Computed values

According to HSE06 hybrid DFT, GeSi5N8 in I-4 has a calculated widest gap in the density of states around EF of 5.032 eV and a calculated ε(lowest unoccupied) − ε(highest occupied) of 5.032 eV.
At the PBE+D3(BJ) level, a chlorine dopant on a selenium site in In2SeS in P-6m2, #187 (1/8 substitution) (remark: doubtful: the moment doesn't fit the electron count, so bands are partly filled on this k-mesh) shows a calculated widest gap in the density of states around EF of 0.538 eV and a calculated ε(lowest unoccupied) − ε(highest occupied) of 0.000 eV.
At the SCAN level, a neutral lithium interstitial defect in PbSe (lead selenide) in I4/mmm, #139 (+1% biaxial strain in the (001) plane, 32-atom supercell) shows a calculated widest gap in the density of states around EF of 0.465 eV and a calculated ε(lowest unoccupied) − ε(highest occupied) of 0.000 eV. In the lab, undoped PbSe (phase not stated) shows a band gap of 0.27 eV (bulk).
According to r2SCAN meta-GGA, In2GaAlN4 (indium gallium aluminum nitride) in I-4, #82 has a calculated widest gap in the density of states around EF of 1.346 eV and a calculated ε(lowest unoccupied) − ε(highest occupied) of 1.346 eV.
According to PBEsol+D3, a neutral fluorine interstitial defect in alpha-BeSO4 (30-site supercell) has a calculated widest gap in the density of states around EF of 6.620 eV and a calculated ε(lowest unoccupied) − ε(highest occupied) of 0.000 eV.
According to DFT (PBE), a niobium dopant on a tantalum site in Pb2AlTaO6 (lead aluminum tantalum oxide) in P4/mmm, #123 (1/4 substitution) (remark: doubtful) has a calculated widest gap in the density of states around EF of 1.372 eV.
According to HSE06@PBE, a neutral As-on-Al antisite in GaAlPAs in R3m (28-atom cell) has a calculated widest gap in the density of states around EF of 1.151 eV and a calculated ε(lowest unoccupied) − ε(highest occupied) of 0.691 eV.
According to HSE06@PBE, neutral molybdenum on the tungsten site (site 3 of 3) in W3MoO12 (tungsten molybdenum oxide) in P4, #75 (32-site supercell) has a calculated widest gap in the density of states around EF of 2.357 eV and a calculated ε(lowest unoccupied) − ε(highest occupied) of 2.357 eV.
According to PBE+D3(BJ), Al2GaPAs2 in Pm, #6 has a calculated widest gap in the density of states around EF of 1.440 eV and a calculated ε(lowest unoccupied) − ε(highest occupied) of 1.440 eV.
At the PBE+D3 level, N substituting for O (next to 3 Mg and 1 Zn) in MgZnO2 in P3m1 (under +0.8% of biaxial strain in the (0001) plane, 8.33% N) shows a calculated widest gap in the density of states around EF of 1.506 eV and a calculated ε(lowest unoccupied) − ε(highest occupied) of 0.000 eV. Experimentally, MgZnO2 (alloy, P63mc) has a band gap of 4.5 eV (film).
At the optB88-vdW level, Sc2ZnSiO6 in P21/c shows a calculated widest gap in the density of states around EF of 4.381 eV and a calculated ε(lowest unoccupied) − ε(highest occupied) of 4.381 eV.
At the PBE0+D4 level, a neutral missing oxygen atom (2-fold site) in Sr3As2O8 in R-3m, #166 (52-site supercell) shows a calculated widest gap in the density of states around EF of 5.612 eV and a calculated ε(lowest unoccupied) − ε(highest occupied) of 5.612 eV.
At the r2SCAN meta-GGA level, neutral tin on the silicon site (site 4 of 4) in SnSi4Ge5 in Cm, #8 (30-site supercell) (remark: doubtful: the k-points may have missed a band edge, or a crossing of bands) shows a calculated widest gap in the density of states around EF of 0.553 eV and a calculated ε(lowest unoccupied) − ε(highest occupied) of 0.553 eV.
According to DFT (PBEsol), an antimony dopant on a titanium site in TiSiO4 in F-43m, #216 (1/4 substitution) has a calculated widest gap in the density of states around EF of 1.986 eV and a calculated ε(lowest unoccupied) − ε(highest occupied) of 0.595 eV.
According to HSE06@PBE, a two-dimensional crystal of GeSb2Te4 has a calculated widest gap in the density of states around EF of 0.699 eV and a calculated ε(lowest unoccupied) − ε(highest occupied) of 0.699 eV.
At the mBJ level, neutral hafnium on the zirconium site in HfZrO4 (hafnium zirconium oxide) in P-4m2, #115 (48-site supercell) shows a calculated widest gap in the density of states around EF of 5.442 eV and a calculated ε(lowest unoccupied) − ε(highest occupied) of 5.442 eV.